Ag-Cu-Ru compound Ag2CuRu (P3m1) by r2SCAN meta-GGA -> ρλ figure of merit for basal-plane transport 7.195 10⁻¹⁶ Ω m², ρ0 × λ (∥ c) 12.45 10⁻¹⁶ Ω m²
2H-copper indium oxide, at a pressure of 8 GPa by PET-MAD-S 1.6+D3(BJ) (machine-learned potential) -> average lattice thermal conductivity at 300 K 11.21 W/m·K, 300 K lattice thermal conductivity (LTC) transverse to the c axis 12.26 W/m·K, c-axis component of the lattice thermal conductivity tensor at 300 K 9.104 W/m·K, mean phonon thermal conductivity κph at 300 K, excluding phonon-isotope scattering 11.27 W/m·K
lithium palladium oxide Li2PdO2 (Immm), -2.25% uniaxial deformation along [010] by LAK -> conduction-band effective mass 0.96 m_e
Ca2MgWO6 (Fm-3m) by MACE-MPA-0 (machine-learned potential) -> volume per atom 12.3 Å³ per atom; vs measured: Ca2MgWO6 (P21/c): volume = 11.60 Å³/atom (293 K, diffraction)